[hybrid DFT (HSE06)] Cs2LiScBr6 [R-3m]: computed smallest direct gap = 4.45 eV
[hybrid DFT (HSE06)] NiSnO2(OH)2 [P21]: computed smallest direct gap = 3.46 eV
[hybrid DFT (HSE06)] CsYTe2 [R-3m]: computed smallest direct gap = 2.75 eV
[hybrid DFT (HSE06)] CuSiO3 [Pmma]: computed smallest direct gap = 4.78 eV [expt.: CuSiO3 (dehydrated dioptase, R-3): band gap = 3.52 eV (powder, 300 K, UV-VIS reflectance)]
[hybrid DFT (HSE06)] RaHfO3 [Pm-3m]: computed smallest direct gap = 5.25 eV
[hybrid DFT (HSE06)] strontium carbonate (SrCO3) [P21/m]: computed smallest direct gap = 6.65 eV, crystallographic density D_x = 3.62 g/cm3, energy above the lowest-energy combination of other phases = 12 meV atom⁻¹ [expt.: SrCO3 (strontianite, Pnma): density = 3.785 g/cm³ (299 K, X-ray cell volume)]
[hybrid DFT (HSE06)] Li4BiS2Br3 [P3m1]: computed smallest direct gap = 2.53 eV
[hybrid DFT (HSE06)] AlSiTe3 [P-31m]: computed smallest direct gap = 1.91 eV
[r2SCANh] Y2V2O3S2 [I4/mmm]: computed smallest direct gap = 1.77 eV, crystallographic density D_x = 4.89 g/cm3
[hybrid DFT (HSE06)] LiNbBr6 [R-3]: computed smallest direct gap = 2.21 eV
[DFT (r2SCAN)] Na3BiOsVO8 [P1]: computed smallest direct gap = 1.21 eV
[DFT (r2SCAN)] Ba3CoH5 [I4/mcm]: computed smallest direct gap = 0.09 eV
[hybrid DFT (HSE06)] Pb(OH)4 [Pc]: computed smallest direct gap = 2.98 eV
[r2SCAN+U+rVV10] inverse trirutile Cr2WO6: computed smallest direct gap = 1.98 eV
[DFT (r2SCAN)] gadolinium aluminate (GdAlO3) [Pm-3m]: computed smallest direct gap = 3.43 eV [expt.: GdAlO3 (Pnma): optical gap = 7.08 eV (host exciton energy)]
[hybrid DFT (HSE06)] YPaO4 [C2/m]: computed smallest direct gap = 4.87 eV
[hybrid DFT (HSE06)] RbAgCl4 [I4/mcm]: computed smallest direct gap = 1.93 eV
[DFT-PBE] K4Mn3F12 [Cmmm]: computed smallest direct gap = 0.30 eV
[hybrid DFT (HSE06)] LiTlWO4 [F-43m]: computed smallest direct gap = 5.26 eV
[hybrid DFT (HSE06)] selenium dioxide (SeO2) [Cmce]: computed smallest direct gap = 5.28 eV
[hybrid DFT (HSE06)] Mg2SiS4 [I-42m]: computed smallest direct gap = 5.02 eV
[r2SCAN+rVV10] LiSrSb [P63/mmc]: computed smallest direct gap = 1.59 eV
[DFT (r2SCAN)] NaLuMnSc2F12 [P3]: computed smallest direct gap = 4.53 eV
[DFT-PBE] K2Mn3S4 [C222]: computed smallest direct gap = 1.34 eV